PbSn4Se5 (C2/m), -1.2% biaxial strain in the (001) plane; r²SCAN; atomic volume 27 Å3/atom
MnMoWV (No. 216); r²SCAN; atomic volume 14 Å3/atom
C2H8CdI2N4O2 (No. 14); HSE06+D3; atomic volume 14 Å3/atom
MnTiO3-II, at 7.5 GPa; PET-OMat-S (machine-learned potential); atomic volume 11 Å3/atom [measured: MnTiO3 (R-3) at ambient pressure: volume = 10.89 Å³/atom (diffraction)]
MoTiS3Se (No. 160); GFN1-xTB (tight binding) (remark: doubtful: it relaxed to a cell whose proportions differ from the given one's by over 8%); atomic volume 18 Å3/atom
BiCrO3 (No. 221); PBEsol (remark: not the ground state); atomic volume 11 Å3/atom [measured: BiCrO3 (C2/c): volume = 11.78 Å³/atom (7 K, diffraction)]
PbAlFe (No. 107); PBEsol (remark: doubtful: two programs disagree under PBEsol); atomic volume 17 Å3/atom
MgCaSb2 (No. 139); SG4; atomic volume 26 Å3/atom
B1 YSe, at 1.5 GPa; r²SCAN; atomic volume 23 Å3/atom [measured: YSe (Fm-3m) at ambient pressure: volume = 23.19 Å³/atom (diffraction)]
Ga2Cu2ZrHf (No. 187), -1% uniaxial strain along [0001]; MACE-MPA-0 (machine-learned potential); atomic volume 16 Å3/atom
Sr3SiO (No. 74), -0.5% biaxial strain in the (100) plane; PET-OMat-S+D3(BJ) (machine-learned potential); atomic volume 25 Å3/atom [measured: unstrained Sr3SiO (Pnma): volume = 25.54 Å³/atom (diffraction)]
SnPb4S4Te (No. 107); r²SCAN; atomic volume 29 Å3/atom
Ag5TaMg4 (No. 123); LDA; atomic volume 17 Å3/atom
GaNi9Sc2 (No. 123); PET-OMat-S (machine-learned potential); atomic volume 12 Å3/atom
Hg3CdTe4 (No. 121), -1% biaxial strain in the (100) plane; HSE06; atomic volume 35 Å3/atom
GeSi5 (No. 21); mBEEF; atomic volume 20 Å3/atom
Pd7Ni2Sn2Sb (P-3m1), at 12 GPa; PET-MAD-S 1.6 (machine-learned potential); atomic volume 14 Å3/atom
hexagonal C40 TiSi2, -1% biaxial strain in the (10-10) plane; LDA; atomic volume 13 Å3/atom [measured: unstrained TiSi2 (Fddd): volume = 14.14 Å³/atom (diffraction)]
RuV7 (No. 139); MACE-MPA-0 (machine-learned potential); atomic volume 13 Å3/atom
Au3Li3Mn2 (No. 47); PBEsol (remark: not the ground state); atomic volume 15 Å3/atom
Zr2TiWN4 (C2/m); SevenNet-l3i5 (machine-learned potential); atomic volume 11 Å3/atom
MnTa2 (No. 139); vdW-DF-cx; atomic volume 15 Å3/atom
face-centered cubic Ar; PET-MAD-S 1.6+D3(BJ) (machine-learned potential); atomic volume 37 Å3/atom
PtCo2Mo (No. 139), at 5 GPa; PET-OMat-S (machine-learned potential); atomic volume 13 Å3/atom
Cs2SiF6 (No. 225), +2% biaxial strain in the (111) plane; PBEsol; atomic volume 20 Å3/atom [measured: unstrained Cs2SiF6 (Fm-3m): volume = 19.52 Å³/atom (diffraction)]
In8AuSc2 (No. 123); PBEsol; atomic volume 23 Å3/atom
V3TaTi2C4 (No. 164), at 4 GPa; PBEsol; atomic volume 11 Å3/atom
Al3B3N3SbP2 (No. 157); PBEsol; atomic volume 12 Å3/atom
Hg4SeSTe2 (No. 82); PBEsol; atomic volume 31 Å3/atom
Ga2SbNAs2 (No. 156); PBEsol; atomic volume 19 Å3/atom
TaS2 (No. 166); r²SCAN+D3(BJ); atomic volume 20 Å3/atom [measured: TaS2 (Fmm2): volume = 35.06 Å³/atom (diffraction)]
Zn2MgCl6 (No. 12); r²SCAN+rVV10; atomic volume 21 Å3/atom